DFT results

r2SCAN run on tetragonal CuOs₄Zr₅ (No. 129) finished: K_0 = 198 GPa
r2SCAN run on hexagonal CuSiTi (No. 189) finished: K_0 = 152 GPa
PBE run on orthorhombic sodium perchlorate (No. 63) finished: K_0 = 19 GPa
r²SCAN+rVV10 run on TlSnSbSe3 (P3m1) finished: K_0 = 44 GPa
r2SCAN run on trigonal CO₂Th₂ (No. 164) finished: K_0 = 174 GPa
r2SCAN run on tetragonal AlLaSi (No. 119) finished: K_0 = 81 GPa
r²SCAN+rVV10 run on rhombohedral Au₂Sb₃ (No. 166) finished: K_0 = 76 GPa
r²SCAN+rVV10 run on triclinic Hg₃O₆Re (No. 2) finished: K_0 = 25 GPa
PBE run on trigonal Ta₂N (ditantalum nitride) (No. 162), no spin finished: K_0 = 284 GPa [lab value: Ta2N (phase not stated): bulk modulus = 360 GPa]
PBE run on monoclinic B₁₀Ho₃Ta₂ (No. 12) finished: K_0 = 220 GPa
PBE run on cubic KO₃W (No. 221) finished: K_0 = 203 GPa
r²SCAN+rVV10 run on rhombohedral BaMo₂O₈Rb₂ (No. 166) finished: K_0 = 43 GPa
r2SCAN run on orthorhombic MgAl₂O₄ (magnesium aluminate) (No. 51) finished: K_0 = 189 GPa [lab value: MgAl2O4 (spinel, Fd-3m): bulk modulus = 197.9 GPa (298 K, adiabatic, from single-crystal constants)]
r2SCAN run on monoclinic CrFeH₂O₄ (No. 14) finished: K_0 = 185 GPa
PBE run on antiperovskite CNi₃Zn finished: K_0 = 196 GPa
r2SCAN run on tetragonal OV₈ (No. 136) finished: K_0 = 211 GPa
r2SCAN run on Sc3MnC4 (Immm), no spin finished: K_0 = 189 GPa
r2SCAN run on YMn2Ge2 (I4/mmm) finished: K_0 = 86 GPa
r²SCAN+U run on CaPrCoO4 (I4mm) finished: K_0 = 175 GPa
r2SCAN run on orthorhombic Be₃CaO₄ (No. 40) finished: K_0 = 140 GPa
r²SCAN+rVV10 run on trigonal BeCO₃ (beryllium carbonate) (No. 152) finished: K_0 = 100 GPa
r2SCAN run on monoclinic AuNSr (No. 12) finished: K_0 = 53 GPa
PBE run on β-dichromium nitride (No. 162) finished: K_0 = 203 GPa [lab value: bulk modulus = 275 GPa (powder, synchrotron X-ray diffraction in a diamond anvil cell)]
r2SCAN run on hexagonal Cu₃GaSr₂ (No. 191) finished: K_0 = 49 GPa